Calculated properties

| Formula | Symmetry | Case | Theory | Remark | Result | experiment |
|---|---|---|---|---|---|---|
| orthorhombic Al2NiLa | Cmcm | - | r2SCAN | - | V/N 19.8 Å³ per atom | - |
| La2MoN4 | P21 | - | r²SCAN+rVV10 | - | V/N 16.9 Å³ per atom | - |
| orthorhombic rubidium tetrachlorocobaltate (Rb2CoCl4) | Pnma | - | PBEsol+DMFT at 600 K | - | proportion of states on the magnetic ions at that gap's poorer edge 85 % | - |
| rhombohedral V2Hf | R-3m | - | PBE | - | V/N 16.3 Å³ per atom | V2Hf (Fd-3m): volume = 16.54 Å³/atom (diffraction) |
| cubic lithium chromate (Li2CrO4) | Fd-3m | - | HSE06 | - | calculated smallest direct gap 3.63 eV | - |
| monoclinic aluminum phosphate (AlPO4) | P21 | - | HSE06 | - | V/N 15.9 Å³ per atom | AlPO4 (P3121): volume = 12.86 Å³/atom (diffraction) |
| Pb2SbTe2 | R-3m | no spin | r²SCAN+rVV10 | - | formation enthalpy -0.34 eV per atom | - |
| tetragonal OsSmLi6 | P4/nmm | - | r2SCAN | 4f moments left out | net magnetization 0.00 μB per atom | - |